DFT results

At the SevenNet-l3i5 (machine-learned potential) level, TlBi (P4/mmm) (remark: doubtful: it relaxed to a cell whose proportions differ from the given one's by over 8%) shows a volume of 33 Å³ per atom. At the GFN1-xTB (tight binding) level, Ga₄Al₂P₅Sb (Pm) shows a volume of 23 Å³ per atom. According to optB88-vdW, Li (Im3̄m) has a volume of 20 Å³ per atom. As measured, Li (Im-3m) has a volume of 21.05 Å³/atom (20 K, diffraction). At the CHGNet 0.3.0 (machine-learned potential) level, brunogeierite (GeFe₂O₄) (under uniaxial strain of -0.8% in the [111] direction) shows a volume of 11 Å³ per atom. When unstrained GeFe2O4 (Fd-3m) is measured, the volume is 10.63 Å³/atom (diffraction). According to r²SCAN, ZnS (P3m1) (-2.4% isotropic strain within the (0001) plane) has a volume of 19 Å³ per atom. In experiments on unstrained ZnS (P63mc), the volume is 19.81 Å³/atom (diffraction). At the PET-OMat-S (machine-learned potential) level, Ti₄CN₃ (Pm3̄m) (under uniaxial strain of +1% in the [110] direction) shows a volume of 10 Å³ per atom. According to MACE-MPA-0 (machine-learned potential), ordered Ba₀.₅Sr₀.₅ZrO₃ (P4/mmm) has a volume of 15 Å³ per atom. According to PBE, CuZnS₂ (P4̄m2) has a volume of 19 Å³ per atom. At the PBE level, ordered Hf₀.₂₅Ti₀.₇₅Si (Pmmm) (+1% isotropic strain within the (001) plane) shows a volume of 16 Å³ per atom. According to PBEsol, RuCoNiSi₆ (Imm2) (pressurized to 4 GPa) has a volume of 13 Å³ per atom. According to PET-OMAD-S (machine-learned potential), AgSn₂Sb₂ (P3̄m1) (pressurized to 2 GPa) has a volume of 24 Å³ per atom. At the PBE level, Zr₂GeO₆ (Immm) shows a volume of 11 Å³ per atom. At the revPBE level, defect chalcopyrite CdAl₂S₄ (I4̄) (+2% isotropic strain within the (110) plane) shows a volume of 25 Å³ per atom. Experiment gives unstrained CdAl2S4 (I-4) a volume of 22.82 Å³/atom (diffraction). At the PBE level, ordered Ga₀.₂₅In₀.₇₅P₀.₂₅As₀.₇₅ (Amm2) shows a volume of 27 Å³ per atom. According to r²SCAN, Mg3ZnO4 (R-3m) (-0.5% uniaxial strain along [11-20]) has a volume of 9 Å³ per atom. According to SevenNet-0 (machine-learned potential), Zr₁₂MnCoTe₄ (P6̄2m) has a volume of 22 Å³ per atom. According to GFN1-xTB (tight binding), ordered Si₀.₅Ge₀.₅ (Cm) has a volume of 23 Å³ per atom. At the SevenNet-0+D3(BJ) (machine-learned potential) level, ordered In₀.₅Ga₀.₅P (Pmn2₁) (ordering with Pm symmetry, 50% of pairs unlike) shows a volume of 23 Å³ per atom. According to PET-OMat-S (machine-learned potential), PbSnSeTe (R3m) (-1.2% isotropic strain within the (0001) plane) has a volume of 31 Å³ per atom. According to PBE, Li₂CuTeS₃I (Cm) (+1% isotropic strain within the (010) plane) has a volume of 25 Å³ per atom. According to PBE+D3(BJ), VSnS₂Se₂ (P3m1) (+1.5% isotropic strain within the (0001) plane) has a volume of 22 Å³ per atom. At the MEAM (force field) level, MnFe₂CoNi₈ (Pmm2) shows a volume of 11 Å³ per atom. At the PBEsol level, BaPd₂P₂ (P4/mmm) shows a volume of 20 Å³ per atom. According to PBEsol, Re3Fe3Pt2 (Amm2) has a volume of 13 Å³ per atom.